PBE predicts that a (110) film of CoFe (about 8 Å thick, with Ti for the outermost Fe) has a net moment of 1.08 μB per atom.
r2SCAN gives Zr2SnMoTe8 (zirconium tin molybdenum telluride) (P2/m, no. 10) (remark: not the ground state) a net moment of 0.11 μB per atom.
LDA predicts that a (110) slab of rhodium metal (~8 Å thick, outermost Rh replaced by Ni) has a net moment of 0.28 μB per atom.
PBE+U gives copper chromium disulfide (R3m, no. 160) a net moment of 0.75 μB per atom.
PBE gives the (010) surface of FeB4 (Pnnm) (5.3 Å film) a net moment of 0.13 μB per atom.
PBE predicts that Fe2CoPt3Ni2 (Fmm2) has a net moment of 1.20 μB per atom.
PBE+D3(BJ) predicts that a two-dimensional crystal of CrMn2O6 (chromium manganese oxide) (Cmce, no. 64) (1L) has a net moment of 0.89 μB per atom.
PBE predicts that iron monoboride (Cmcm, no. 63) has a net moment of 0.69 μB per atom. Measurements on FeB (FeB type, Pnma) find a saturation moment per atom of 0.56 μB (bulk magnetic measurements).
PBEsol0 gives the (001) surface of CuZn2As2O8 (P-1) (12.6 Å film) a net moment of 0.08 μB per atom.
PBE gives a (11-20) slab of Co-Pt compound CoPt (roughly 8 Å in thickness, a {110} face of the cubic parent, outermost cobalt substituted with iron) a net moment of 1.33 μB per atom.
PBEsol predicts that NiNbO4 (P2/c) has a net moment of 0.17 μB per atom.
WC gives the (100) face of VTaSe4 (vanadium tantalum selenide) (Cmmm, no. 65) (d_slab = 8.7 Å) a net moment of 0.30 μB per atom.
LDA gives a two-dimensional crystal of Cl1 Mn1 P1 Zn1 (R3m, no. 160) (layer count 3) (remark: not the ground state; doubtful: the k-mesh, or the interpolation on it, may be too coarse) a net moment of 1.23 μB per atom.
PBEsol predicts that the (100) face of Co-Ni-Al compound Co2NiAl (I4/mmm, no. 139) (d_slab = 5.3 Å) has a net moment of 0.77 μB per atom.
HSE06 predicts that Br2 Ga1 Ni1 S2 (Pmm2, no. 25) (remark: doubtful) has a net moment of 0.03 μB per atom.
WC gives tetragonal rutile vanadium dioxide(100) surface (d_slab = 11.3 Å) a net moment of 0.33 μB per atom.
HSE03 predicts that Mn2 O7 P1 V1 (Cm, no. 8) has a net moment of 0.91 μB per atom.
PBEsol gives a (001) slab of Co-Pd compound Co3Pd2 (roughly 8 Å in thickness, a {210} face of the cubic parent, outermost palladium substituted with copper) a net moment of 1.11 μB per atom.
LDA predicts that NaCrSe2 (R-3m) has a net moment of 0.75 μB per atom. Experimentally, NaCrSe2 (R-3m) has a saturation moment per atom of 0.75 μB (single crystal, in a saturating field, 2 K, SQUID magnetometry).
PBE predicts that CoPtAuCu (Pmm2) has a net moment of 0.58 μB per atom.
PBE gives orthorhombic perovskite calcium ruthenium trioxide(100) surface (d_slab = 8.3 Å) a net moment of 0.34 μB per atom.
LDA predicts that a two-dimensional crystal of ordered MnSe0.75Te0.25 (Amm2, no. 38) (1L) has a net moment of 0.73 μB per atom.
LDA gives the (110) face of Fe-Co-Ni compound Fe2CoNi (P4/mmm, no. 123) (d_slab = 6.1 Å) a net moment of 1.91 μB per atom.
rev-vdW-DF2 predicts that a sheet of Fe2PCl (P4mm) (3 layers) has a net moment of 1.07 μB per atom.
r2SCAN gives the (0001) face of Fe-Ni compound Fe3Ni2 (R-3m, no. 166) (d_slab = 8.1 Å) a net moment of 2.10 μB per atom.
PBEsol predicts that MoFe2B4 (molybdenum iron boride) (Immm, no. 71) has a net moment of 0.20 μB per atom.
PBEsol gives L10-ordered MnGa(110) surface (d_slab = 5.7 Å) a net moment of 1.41 μB per atom.
RPBE predicts that the (001) surface of VCr2O6 (P42/mnm) (8.6 Å film) has a net moment of 0.56 μB per atom.
PBEsol gives the (10-10) face of CrFeTe2 (chromium iron telluride) (P-3m1, no. 164) (d_slab = 13.9 Å) a net moment of 1.00 μB per atom.
r2SCAN gives nickel(001) surface (d_slab = 21.1 Å) a net moment of 0.75 μB per atom.
PBE gives cobalt(001) surface (Fm-3m, no. 225) (d_slab = 12.3 Å) a net moment of 1.73 μB per atom.
PBEsol gives the Fe-Co-Pt-Ni compound Fe5Co2Pt2Ni (P2/m, no. 10) (remark: doubtful) a net moment of 1.80 μB per atom.